First-principles data

[GAM] Lu2Ir2O7 (Fd-3m), S substituting for O (next to 4 Lu), 1 in 28: N(E) within ~0.4 eV of EF = 0.471 states/eV per atom
[TM] K2NiF4-type distrontium ruthenate, Ca substitutional on Ru, 1-in-5 replacement (remark: doubtful: the average over energy may be far from the value at the Fermi level itself, and can even change the other way): N(E) within ~0.4 eV of EF = 0.463 states/eV per atom
[r2SCAN meta-GGA] ScPd2In2 (P-3m1), neutral Pd-on-Sc antisite, 30-atom cell: N(E) within ~0.4 eV of EF = 0.382 states/eV per atom
[LDA (VWN)] AuCu2Zn (P4/mmm), neutral Cu on the Zn site, 32 atoms/cell: N(E) within ~0.4 eV of EF = 0.301 states/eV per atom
[DFT (PBEsol)] Sr2MgAu4Ge3 (P-4m2), neutral Mg on the Au site (site 3 of 3), 30 atoms/cell: N(E) within ~0.4 eV of EF = 0.407 states/eV per atom
[optB88-vdW] Ir7Si (Fm-3m), neutral interstitial B atom, 32 atoms/cell: N(E) within ~0.4 eV of EF = 0.726 states/eV per atom
[N12] Zr2NbSb (P4/mmm): N(E) within ~0.4 eV of EF = 0.673 states/eV per atom
[DFT (PBEsol)] La4Pd4ZnSn3 (Pm): N(E) within ~0.4 eV of EF = 0.626 states/eV per atom, GH = 25.32 GPa, Young's modulus E in the Hill approximation = 69.10 GPa, max. Γ phonon freq. (computed cell) = 176.8 cm⁻¹, ΔH_mix relative to LaPdZn (Pnma) and LaPdSn (Pnma) = 10.38 meV per atom, νH = 0.364
[OFR2] Sc4AgAl3 (Pmmm), La substitutional on Sc (next to 8 Al), 1-in-16 replacement: N(E) within ~0.4 eV of EF = 0.679 states/eV per atom
[DFT-LDA] titanium (P6/mmm), substitutional Pb (14-fold site), 1-in-36 replacement (remark: doubtful: the average over energy may be far from the value at the Fermi level itself, and can even change the other way): N(E) within ~0.4 eV of EF = 1.213 states/eV per atom
[DFT (PBEsol)] RhPt6Au (P4/mmm): N(E) within ~0.4 eV of EF = 1.460 states/eV per atom
[TASK] L12 CrPt3, Ge substitutional on Pt, 16.7% Ge substitution: N(E) within ~0.4 eV of EF = 0.700 states/eV per atom, spin polarization ratio near the Fermi energy = 47.70 %, total magnetic moment per cell = 7.667 μ_B, largest on-site spin moment = 3.717 μ_B
[optB88-vdW] Ti2Ir6B (P4/mmm), Pd substitutional on Ir (13-fold site), 1-in-24 replacement: N(E) within ~0.4 eV of EF = 0.405 states/eV per atom
[OFR2] Ca4Pd2Au (R-3m), neutral Pd vacancy defect, 28 atoms/cell: N(E) within ~0.4 eV of EF = 0.546 states/eV per atom
[r2SCAN meta-GGA] Hf4RhZn (P4/mmm): N(E) within ~0.4 eV of EF = 0.599 states/eV per atom
[DFT (PBEsol)] V4FeGe3 (I4/mcm): N(E) within ~0.4 eV of EF = 0.869 states/eV per atom, spin polarization ratio near the Fermi energy = -1.62 %, GH = 105.5 GPa, Young's modulus E in the Hill approximation = 267.5 GPa, C11 = 355.8 GPa, C12 = 128.7 GPa
[HSE06 hybrid DFT] Ru3Rh (P-6m2), Co substitutional on Rh (site 2 of 2), 11.1% Co substitution: N(E) within ~0.4 eV of EF = 0.683 states/eV per atom, spin polarization ratio near the Fermi energy = -0.86 %, largest on-site spin moment = 2.314 μ_B
[r2SCAN meta-GGA] Ti10Ga3As3 (P-62m), Nb substitutional on Ti (next to 2 As, 3 Ga and 10 Ti), 1-in-20 replacement: N(E) within ~0.4 eV of EF = 0.708 states/eV per atom
[r2SCAN meta-GGA] C15 ZrFe2: N(E) within ~0.4 eV of EF = 0.586 states/eV per atom, spin polarization ratio near the Fermi energy = 1.13 %, largest on-site spin moment = 2.430 μ_B [measured: ordered moment 2.11 μB (for Fe, leaving out a diffuse negative magnetisation, at 4.2 K, by polarised neutron diffraction, on a single crystal)]
[DFT (PBEsol)] HfPd6Al (P4/mmm), Sc substitutional on Hf, 1-in-4 replacement: N(E) within ~0.4 eV of EF = 0.534 states/eV per atom
[HSE06 hybrid DFT] D019 MoCo3 (P63/mmc), As substituting for Mo, 1 in 6: N(E) within ~0.4 eV of EF = 0.427 states/eV per atom, spin polarization ratio near the Fermi energy = 9.80 %, total magnetic moment per cell = 35.23 μ_B, largest on-site spin moment = 2.163 μ_B
[OFR2] TaRhP (Pnma), As substitutional on P, 1-in-8 replacement: N(E) within ~0.4 eV of EF = 0.538 states/eV per atom
[HSE03] Ti2Mn3Si (P63/mmc), neutral Mn vacancy defect, 36 atoms/cell: N(E) within ~0.4 eV of EF = 0.650 states/eV per atom
[DFT (PBEsol)] Cu5CoPt2Ni6 (Cm): N(E) within ~0.4 eV of EF = 1.202 states/eV per atom, spin polarization ratio near the Fermi energy = -47.35 %, largest on-site spin moment = 1.731 μ_B